Computed values

Formula & Space group & Case & Method & Remark & Result & lab value \\
\hline
ZrVO4 & C2/m & - & r2SCAN+U & - & ΔE$_{hull}$ 56 meV per atom; crystal density 4.34 g cm⁻³ & - \\
ordered Cd$_{0.2}$Zn$_{0.8}$Se$_{0.8}$S$_{0.2}$ & #44 & - & r²SCAN & - & stiffness coefficient c$_{11}$ 106 GPa; stiffness coefficient c$_{12}$ 32.0 GPa; stiffness coefficient c$_{13}$ 53.1 GPa; stiffness coefficient c$_{22}$ 108 GPa; stiffness coefficient c$_{23}$ 53.9 GPa; stiffness coefficient c$_{33}$ 87.2 GPa & - \\
SrAl$_{2}$S$_{4}$ & #70 & hole carriers & r2SCAN with spin–orbit coupling & - & peak thermoelectric power factor per relaxation time at 300 K 12 ×10¹⁰ W/(m K² s); peak thermoelectric power factor per relaxation time at 600 K 17 ×10¹⁰ W/(m K² s); peak thermoelectric power factor per relaxation time at 900 K 17 ×10¹⁰ W/(m K² s) & - \\
Na$_{4}$UMo$_{4}$O$_{16}$ & #88 & - & r2SCAN+U & without LO-TO splitting & highest optical phonon frequency at Γ 950 cm-1 & - \\
SrTeO$_{3}$ & #14 & - & r²SCAN & - & ε(0) 9.2 & - \\
Ag$_{2}$ZnSnTe$_{2}$S$_{2}$ & #42 & electrons as charge carriers & r2SCAN with spin–orbit coupling & The undoped crystal's own electrons and holes change the coefficient by 10 μV/K or more up to 10¹⁹ per cm³ at 300 K, up to 10²⁰ at 600 K and up to 10²⁰ at 900 K, and the second set's often at heavier doping and lower temperature too. Those values, of which some even have their sign reversed, hang on the overlap, and on giving electrons and holes the same relaxation time. r2SCAN can close a real gap. HSE06 gives these bands a gap of 0.24 eV & S at carrier concentration 1e+18 cm⁻³ and T = 300 K 10 μV K⁻¹; S at carrier concentration 1e+19 cm⁻³ and T = 300 K -26 μV K⁻¹; S at carrier concentration 1e+20 cm⁻³ and T = 300 K -65 μV K⁻¹; S at carrier concentration 1e+21 cm⁻³ and T = 300 K -27 μV K⁻¹ & - \\
Ba$_{4}$Ir$_{3}$O$_{10}$ & #64 & - & r²SCAN & - & root-mean-square displacement of Ba along one axis at 0 K 0.037 Å; root-mean-square displacement of Ir along one axis at 0 K 0.026 Å; root-mean-square displacement of O along one axis at 0 K 0.061 Å & - \\
BaYCuTe3 & Cmcm & - & r2SCAN+rVV10 & - & per cent change in a-axis length for a unit-cell volume change of 1 per cent 0.27; axial strain ε$_{b}$ (%) at a volume strain of 1% 0.43; Δc/c$_{0}$ in percent at a ΔV/V$_{0}$ of 1% 0.30 & - \\
Mg2SiO4 & Cmc21 & at 300 K & r²SCAN & - & median mean free path (MFP) of heat-conducting phonons 19 nm; thermal-conductivity-weighted median phonon group velocity 5.4 km/s; median relaxation time τ of the heat carriers 3.2 ps & - \\
HfNiSn half-Heusler & - & at 300 K & r²SCAN & - & size of cubic forces relative to harmonic forces in per cent for classical thermal motion 12; percent 4-phonon contribution to τ⁻¹ of heat-carrying phonons 4; percentage of lattice thermal conductivity from wave-like tunnelling 0.00 & - \\
DyCuPb & P63mc & electrons & HSE & - & S at carrier concentration 1e+18 cm⁻³ and T = 300 K -11 μV K⁻¹; S at carrier concentration 1e+19 cm⁻³ and T = 300 K -11 μV K⁻¹; S at carrier concentration 1e+20 cm⁻³ and T = 300 K -11 μV K⁻¹; S at carrier concentration 1e+21 cm⁻³ and T = 300 K -11 μV K⁻¹ & - \\
MgRhF$_{5}$ & #15 & - & r²SCAN & has imaginary modes; without LO-TO splitting & highest optical phonon frequency at Γ 597 cm-1 & - \\
Y$_{2}$Ti$_{2}$O$_{5}$Se$_{2}$ & #139 & at 600 K & r²SCAN & - & median mean free path (MFP) of heat-conducting phonons 5.2 nm; thermal-conductivity-weighted median phonon group velocity 2.9 km/s; median relaxation time τ of the heat carriers 2.0 ps & - \\
LiLaGe2 & Pnma & - & HSE06 with spin–orbit coupling & - & intrinsic Seebeck coefficient along the c axis at 300 K 7 μV K⁻¹; intrinsic Seebeck coefficient along the c axis at 600 K 13 μV K⁻¹; intrinsic Seebeck coefficient along the c axis at 900 K 11 μV K⁻¹ & - \\
Na2MnSiO4 & Pc & - & r2SCAN+U & - & vibrational free energy at 50 K 71 meV per atom; vibrational free energy at 100 K 69 meV per atom; vibrational free energy at 200 K 59 meV per atom; vibrational free energy at 298 K 42 meV per atom; vibrational free energy at 600 K -45 meV per atom; vibrational free energy at 1000 K -216 meV per atom & - \\
In3(BF4)F2 & Cmcm & electrons & r2SCAN with spin–orbit coupling & - & S at carrier concentration 1e+18 cm⁻³ and T = 600 K -642 μV K⁻¹; S at carrier concentration 1e+19 cm⁻³ and T = 600 K -444 μV K⁻¹; S at carrier concentration 1e+20 cm⁻³ and T = 600 K -251 μV K⁻¹; S at carrier concentration 1e+21 cm⁻³ and T = 600 K -95 μV K⁻¹ & - \\
Sb(SeO$_{3}$)F & #11 & electrons as charge carriers & r2SCAN with spin–orbit coupling & - & S at carrier concentration 1e+18 cm⁻³ and T = 900 K -780 μV K⁻¹; S at carrier concentration 1e+19 cm⁻³ and T = 900 K -581 μV K⁻¹; S at carrier concentration 1e+20 cm⁻³ and T = 900 K -383 μV K⁻¹; S at carrier concentration 1e+21 cm⁻³ and T = 900 K -188 μV K⁻¹ & - \\
CuV(PO4)2 & P21/m & at 600 K & r²SCAN & - & median heat-carrier speed in the least thermally conductive direction 1.7 km/s; κ-weighted median phonon lifetime for transport along the least conductive direction 5.0 ps & - \\
alpha-Tb$_{2}$S$_{3}$ & - & - & r²SCAN & - & distance between the nearest terbium and sulfur atoms 2.75 Å & - \\
Ba3In2O5Se & P4/mmm & electrons & r2SCAN with spin–orbit coupling & The undoped crystal's own electrons and holes change the coefficient by 10 μV/K or more up to 10¹⁸ per cm³ at 900 K, and the second set's often at heavier doping and lower temperature too. Those values hang on the gap, and on giving electrons and holes the same relaxation time. r2SCAN usually makes a gap too narrow. HSE06 gives these bands a gap of 1.31 eV & S at carrier concentration 1e+18 cm⁻³ and T = 900 K -414 μV K⁻¹; S at carrier concentration 1e+19 cm⁻³ and T = 900 K -255 μV K⁻¹; S at carrier concentration 1e+20 cm⁻³ and T = 900 K -98 μV K⁻¹ & - \\
Nb$_{7}$Co$_{6}$ μ phase & - & Co 2p photoelectron line, reference: CoTe2, in space group 164 & r²SCAN & - & E$_{B}$ referred to the Fermi level 778.31 eV; chemical shift of the core level 0.25 eV; initial-state contribution to the binding energy shift 0.69 eV; final-state contribution to the core-level shift -0.44 eV & - \\
In2S5 & Cc & - & r2SCAN+rVV10 & - & ω$_{max}$ 477 cm-1; average phonon wavenumber 204 cm-1; Debye characteristic temperature from the first moment of the phonon spectrum 391 K; maximum phonon gap 83 cm-1; vibrational zero-point energy 37.9 meV per atom; specific heat c$_{v}$ at 298 K 0.404 J/(g K) & - \\
MnTaWO$_{6}$ & #102 & at 600 K & r2SCAN+U & - & phonon thermal conductivity 3.4 W m-1 K-1; lattice contribution to thermal conductivity in the isotopically pure limit 3.4 W m-1 K-1; lattice thermal conductivity of a polycrystal with 100 nm grains 2.8 W m-1 K-1; lattice component of thermal diffusivity 1.0 mm²/s; volumetric specific heat at constant volume 3.29 MJ/(m³ K); heat-capacity-weighted anharmonic phonon linewidth as a percentage of frequency 5.7 & - \\
inverse spinel CuCo$_{2}$O$_{4}$ & #74 & at 300 K & r2SCAN+U & - & phonon thermal conductivity 42 W m-1 K-1; lattice contribution to thermal conductivity in the isotopically pure limit 43 W m-1 K-1; lattice thermal conductivity of a polycrystal with 100 nm grains 17 W m-1 K-1; lattice component of thermal diffusivity 14 mm²/s; volumetric specific heat at constant volume 3.11 MJ/(m³ K); heat-capacity-weighted anharmonic phonon linewidth as a percentage of frequency 0.56 & - \\
Ba$_{3}$Ga$_{2}$Al$_{3}$ & #194 & - & r²SCAN & - & pressure coefficient dω/dp of the highest optical phonon 14.1 cm-1/GPa; mode Grüneisen parameter of the highest-frequency phonon 1.98; minimum mode Grüneisen parameter for frequencies at or above 50 cm-1 0.84; K 39 GPa & - \\
In$_{2}$TeSe$_{2}$ & #12 & electrons as charge carriers & r2SCAN with spin–orbit coupling & The undoped crystal's own electrons and holes change the coefficient by 10 μV/K or more up to 10¹⁹ per cm³ at 900 K, and the second set's often at heavier doping and lower temperature too. Those values hang on the gap, and on giving electrons and holes the same relaxation time. r2SCAN usually makes a gap too narrow. HSE06 gives these bands a gap of 0.91 eV & S at carrier concentration 1e+18 cm⁻³ and T = 900 K -272 μV K⁻¹; S at carrier concentration 1e+19 cm⁻³ and T = 900 K -419 μV K⁻¹; S at carrier concentration 1e+20 cm⁻³ and T = 900 K -258 μV K⁻¹; S at carrier concentration 1e+21 cm⁻³ and T = 900 K -102 μV K⁻¹ & - \\
MgGa$_{2}$S$_{4}$ & #15 & - & r²SCAN & - & wavenumber of the highest-lying longitudinal polar phonon 444 cm-1 & - \\
Rb2Th2S5 & Cmce & at 600 K & r2SCAN+rVV10 & - & 50% thermal conductivity accumulation frequency 35 cm-1; 90% thermal conductivity accumulation frequency 112 cm-1 & - \\
CuMg$_{3}$Sn$_{2}$S$_{8}$ & #44 & - & r²SCAN & - & root-mean-square displacement of Cu along one axis at 298 K 0.113 Å; root-mean-square displacement of Mg along one axis at 298 K 0.108 Å; root-mean-square displacement of Sn along one axis at 298 K 0.097 Å; root-mean-square displacement of S along one axis at 298 K 0.097 Å & - \\
GaCr3VTe8 & R3m & - & r2SCAN+rVV10 & - & volume 26.7 A^3/atom & - \\
Tl$_{2}$Ti$_{4}$O$_{9}$ & #12 & - & r²SCAN & - & Fröhlich α (electrons) 7.05; hole Fröhlich parameter α$_{h}$ 7.26; ⟨ħω_LO⟩ 49 meV & - \\
VO$_{2}$(M2) & #12 & - & r2SCAN+U & - & K 209 GPa & VO2 (C2/m): bulk modulus 129.1 GPa (nanostructure, X-ray diffraction in a diamond anvil cell) \\